Calculations on Ga₃AgAs₂Se₂ (P4̄m2, tetragonal) with r²SCAN yield an average electron effective mass of 0.06 m₀. Calculations on Mg₂GeO₄ (Imma, orthorhombic) (P = 4 GPa) with SCAN0 yield a computed band gap E_g of 6.1 eV. Experimentally, Mg2GeO4 (spinel, Fd-3m) has an optical gap of 5.1 eV (film, spectroscopic ellipsometry). Calculations on Zn₃PI₃ (Pm, monoclinic) (-1.2% uniaxial strain parallel to [100]) with r²SCAN yield a unit-cell edge length a of 6.832 Å, a unit cell dimension b of 4.145 Å, a unit-cell edge length c of 7.366 Å, a density of 4.838 g/cc, a nearest-neighbor distance averaged over all atoms of 2.468 Å and a min. Zn–1NN distance of 2.292 Å. Experiment gives unstrained Zn3PI3 (disordered defect zincblende, F-43m) a density of 4.87 g/cm³. Calculations on FeMoV₂ (Fm3̄m, cubic) with SevenNet-0 (machine-learned potential) (remark: without LO-TO splitting) yield a highest-frequency Γ mode without LO–TO splitting of 201 cm⁻¹. Calculations on ordered Sr₀.₇₅Ca₀.₂₅S (Cmmm, orthorhombic) with r²SCAN yield a mean clamped-ion dielectric constant of 4.354 and a directionally averaged long-wavelength refractive index of 2.087. Calculations on LiCl (P6₃/mmc, hexagonal) with GGA-PBEsol yield an ε(0) of 10. Measurements on LiCl (NaCl type, Fm-3m) find a static permittivity of 12 (infrared reflectivity oscillator fit). Calculations on ordered Mg₀.₅Cd₀.₅Se (P4̄m2, tetragonal) (+1.5% equibiaxial strain in (100), other strain components zero) with r²SCAN yield a nearest-neighbor distance averaged over all atoms of 2.630 Å, a min. Mg–1NN distance of 2.600 Å and a distance from Mg to its farthest first-shell neighbor of 2.616 Å. With r2SCAN+rVV10, we obtain for BeHg₅Se₂Te₄ (P3m1, trigonal) a computed band gap E_g of 0.0 eV. Calculations on PdPtYLa (F4̄3m, cubic) with OFR2 yield a cell volume per atom of 22 A^3/atom. Calculations on NbAs₂ (C2/m, monoclinic) (ε_biax = -3% in the (100) plane) with N12 yield a cell volume per atom of 16 A^3/atom. When unstrained NbAs2 (C2/m) is measured, the volume is 18.01 Å³/atom (295 K, diffraction). With WC, we obtain for Ga₂Ni₂ScLa (P3̄m1, trigonal) a N(E) within ~0.2 eV of E_F of 0.887 states/eV per atom. Calculations on ordered Sc₀.₂₅In₀.₅Al₀.₂₅N (Cmmm, orthorhombic) (P = 6 GPa) with HSE yield a unit-cell edge length a of 6.274 Å, a unit cell dimension b of 8.860 Å, a unit-cell edge length c of 3.152 Å, a density of 6.777 g/cc, a nearest-neighbor distance averaged over all atoms of 2.166 Å and a min. N–1NN distance of 2.088 Å. With mBEEF, we obtain for GaPt₂Hf (P6₃/mmc, hexagonal) (same cell size and shape as TiPt₂Ga) a N(E) within ~0.2 eV of E_F of 0.388 states/eV per atom. Calculations on Mg2Al2Se5 (P-3m1) with PBEsol+D3(BJ) (remark: doubtful: it includes the strain energy of another functional's geometry) yield a ΔE_f of -1.0 eV/atom. With r²SCAN, we obtain for Ge₄Sn₂SiC (Pm, monoclinic) a cell volume per atom of 22 A^3/atom. Calculations on PbHf₂ (Cmcm, orthorhombic) with r²SCAN (remark: without LO-TO splitting) yield a highest-frequency Γ mode without LO–TO splitting of 156 cm⁻¹. Calculations on GaAgPtPd (I4/mmm, tetragonal) with AM05 yield a ΔE_f of -0.4 eV/atom. With HSE, we obtain for GaAlAs2 (P3m1) (+0.5% biaxial strain in the (0001) plane) a computed lowest direct bandgap of 1.529 eV. With BEEF-vdW, we obtain for Pt₂Ir (P3̄m1, trigonal) a N(E) within ~0.2 eV of E_F of 1.673 states/eV per atom, an average electron speed at the Fermi level of 3.659 10⁵ m/s, an intraband plasma frequency ω_p (isotropic average) of 7.391 eV, a Drude plasma frequency for light polarized in the basal plane of 7.530 eV, an unscreened plasma frequency along c of 7.107 eV and a bulk resistivity × MFP, directional mean of 4.516 10⁻¹⁶ Ω m². Calculations on TiHf₂Se₃S₃ (P1, triclinic) with TASK yield a computed band gap E_g of 0.9 eV. With SevenNet-0 (machine-learned potential), we obtain for IrKTe₂ (P3̄m1, trigonal) (remark: without LO-TO splitting) a highest-frequency Γ mode without LO–TO splitting of 137 cm⁻¹. Calculations on RuLaC₂ (Cmcm, orthorhombic) with SCAN (remark: doubtful: it includes the strain energy of another functional's geometry) yield a ΔE_f of -0.3 eV/atom. With r²SCAN, we obtain for LaZnSi (P-6m2) (+3% biaxial strain in the (0001) plane, other dimensions held) (remark: without LO-TO splitting) a highest-frequency Γ mode without LO–TO splitting of 276 cm⁻¹. Calculations on SnTaSSe₃ (P3m1, trigonal) with rVV10 yield a N(E) within ~0.2 eV of E_F of 0.614 states/eV per atom.